Within GFN1-xTB (tight binding), Ge2C3 in R3m is found to have a volume of 12 Å³ per atom.
Experiment gives unstrained AlAs (F-43m) a volume of 22.67 Å³/atom (diffraction). Within r2SCAN, zinc-blende AlAs in F-43m (-3% biaxial strain in the (001) plane) is found to have a volume of 22 Å³ per atom.
LaSbAs2I2 in Pmm2 (at 4 GPa) was studied in LDA, where its volume equals 28 Å³ per atom.
Within SevenNet-0+D3(BJ) (machine-learned potential), Mo2Se3Te in P3m1 is found to have a volume of 21 Å³ per atom.